Formula & Symmetry & Functional & Result & experiment \\
\hline
ordered LaCuSb$_{1.5}$As$_{0.5}$ & #99 & r2SCAN+rVV10 & magnetic moment 0.00 μB per atom & - \\
AlOI & #29 & r2SCAN+D4 & V/N 22.8 Å^3/atom & - \\
SiO$_{2}$ & #148 & HSE & calculated smallest direct band-gap energy E$_{g}$,dir 7.57 eV & SiO2 (P42/mnm): optical gap = 8.75 eV (single crystal, 290 K, optical absorption threshold) \\
Fe$_{3}$Cl$_{8}$ & #164 & r2SCAN+rVV10 & V/N 21.9 Å^3/atom & - \\
Al$_{3}$VO$_{6}$ & #5 & r2SCAN+U & crystallographic density D$_{x}$ 4.25 g/cm^3; energy relative to competing phases 15 meV atom⁻¹ & - \\
TiAs$_{2}$S$_{5}$ & #5 & r2SCAN+rVV10 & formation energy from the elements -0.62 eV/atom & - \\
InIr$_{3}$S$_{6}$ & #146 & r²SCAN & magnetic moment 0.00 μB per atom & - \\
YThW$_{2}$N$_{6}$ & #121 & r²SCAN & V/N 12.1 Å^3/atom & - \\